{"formula": "α-aluminum trifluoride", "xc": "r2SCAN", "average volume per atom [Å³ per atom]": 10.7, "measured": "volume = 10.92 Å³/atom (diffraction)"}
{"formula": "Hg3Ba4", "sg": "No. 220", "xc": "PBE", "average volume per atom [Å³ per atom]": 42.3}
{"formula": "Ag2HgI4", "sg": "P21/m", "xc": "r2SCAN", "average volume per atom [Å³ per atom]": 38.0, "measured": "Ag2HgI4 (I-4): volume = 36.01 Å³/atom (diffraction)"}
{"formula": "Cs2Se3", "sg": "No. 36", "xc": "r2SCAN", "average volume per atom [Å³ per atom]": 39.1, "measured": "volume = 37.86 Å³/atom (diffraction)"}
{"formula": "BiYO2Se", "sg": "No. 107", "xc": "r2SCAN", "average volume per atom [Å³ per atom]": 18.0}
{"formula": "Sr2GeC3H2", "sg": "No. 166", "xc": "r2SCAN", "average volume per atom [Å³ per atom]": 16.3}
{"formula": "GaPN2", "sg": "No. 7", "xc": "HSE06", "average volume per atom [Å³ per atom]": 12.5}
{"formula": "ZrLi2TeO6", "sg": "No. 148", "xc": "r2SCAN", "average volume per atom [Å³ per atom]": 10.8, "measured": "ZrLi2TeO6 (R3): volume = 10.69 Å³/atom (diffraction)"}
{"formula": "In2Ti3Li", "sg": "No. 10", "xc": "r2SCAN", "average volume per atom [Å³ per atom]": 18.5}
{"formula": "BePt2Si", "sg": "No. 225", "xc": "r2SCAN", "average volume per atom [Å³ per atom]": 12.8}
{"formula": "MgPt2ZnH", "sg": "P4/mmm", "xc": "PBE", "average volume per atom [Å³ per atom]": 13.1}
{"formula": "Be8P2Se5", "sg": "No. 137", "xc": "r2SCAN+rVV10", "average volume per atom [Å³ per atom]": 15.7}
{"formula": "PtY4Te3", "sg": "No. 221", "xc": "r2SCAN", "average volume per atom [Å³ per atom]": 28.1}
{"formula": "CoLiSi4", "sg": "No. 140", "xc": "r2SCAN", "average volume per atom [Å³ per atom]": 12.6}
{"formula": "GaNi5Sb", "sg": "No. 123", "xc": "r2SCAN", "average volume per atom [Å³ per atom]": 12.9}
{"formula": "Lu4CuTe8", "sg": "Pm", "xc": "r2SCAN+rVV10", "average volume per atom [Å³ per atom]": 28.0}
{"formula": "ScAsTe", "sg": "No. 129", "xc": "r2SCAN+rVV10", "average volume per atom [Å³ per atom]": 22.0}
{"formula": "Al2YC2", "sg": "No. 164", "xc": "r2SCAN", "average volume per atom [Å³ per atom]": 13.6}
{"formula": "YSbO4", "sg": "No. 13", "xc": "HSE06", "average volume per atom [Å³ per atom]": 12.7}
{"formula": "BeLiP", "sg": "No. 129", "xc": "r2SCAN", "average volume per atom [Å³ per atom]": 13.0, "measured": "volume = 13.15 Å³/atom (diffraction)"}
{"formula": "Au4GaSn3Sb", "sg": "R3m", "xc": "r2SCAN+rVV10", "average volume per atom [Å³ per atom]": 22.2}
{"formula": "SnSb4", "sg": "No. 166", "xc": "rev-vdW-DF2", "average volume per atom [Å³ per atom]": 29.5}
{"formula": "ZrBeF6", "sg": "No. 225", "xc": "r2SCAN", "average volume per atom [Å³ per atom]": 13.2}
{"formula": "Ga3Si5P2", "sg": "Pmm2", "xc": "r2SCAN", "average volume per atom [Å³ per atom]": 20.6}